First-principles data

compound  space group  system  functional  remark  volume [Å³ per atom]  experiment
linnaeite (cobalt(II,III) sulfide)  -  -  GGA-PBEsol  -  13.7  volume = 14.91 Å³/atom (diffraction)
hafnium(IV) oxide  Pca21, No. 29  -  GGA-PBE  -  11.2  HfO2 (P21/c): volume = 11.53 Å³/atom (diffraction)
GeSiCSn  Pmn21, No. 31  +1.5% uniaxial strain along [100]  GGA-PBEsol  -  16.9  -
CoCO3  R-3c  -  GGA-PBEsol  -  9.0  volume = 9.37 Å³/atom (diffraction)
Nb4VN5  C2/m, No. 12  -  GGA-PBE  not the ground state  10.4  -
ReSSe  R3m, No. 160  -  PBE+D3(BJ)  -  17.9  -
GeSi13  Cm, No. 8  -1.5% biaxial strain in the (001) plane  GGA-PBEsol  -  19.8  -
Sr3SnTiO7  I4mm  -  GGA-PBEsol  -  13.5  -
ZrNi  P4/mmm  at 7.5 GPa  GGA-PBE  -  15.5  ZrNi (Cmcm) at ambient pressure: volume = 16.65 Å³/atom (diffraction)
BiTaSe4  P-6m2, No. 187  -  PBE+D3(BJ)  -  24.2  -
L10 PtFe  P4/mmm  at 1.5 GPa  GGA-PBEsol  -  13.5  PtFe (P4/mmm) at ambient pressure: volume = 13.70 Å³/atom (diffraction)
CoNiSi  F-43m  -  GGA-PBEsol  -  12.4  -
h-boron nitride  -  -1.5% biaxial strain in the (0001) plane  DFT-LDA  -  8.5  unstrained BN (P63/mmc): volume = 9.04 Å³/atom (diffraction)
lead zirconate titanate 50/50  P4mm, No. 99  -1% biaxial strain in the (001) plane  SevenNet-l3i5+D3(BJ) (machine-learned potential)  -  13.8  -
WTaS4  P-6m2, No. 187  -  r2SCAN+rVV10  -  18.8  -
ZnCd3S4  P1, No. 1  -  r2SCAN meta-GGA  -  23.9  -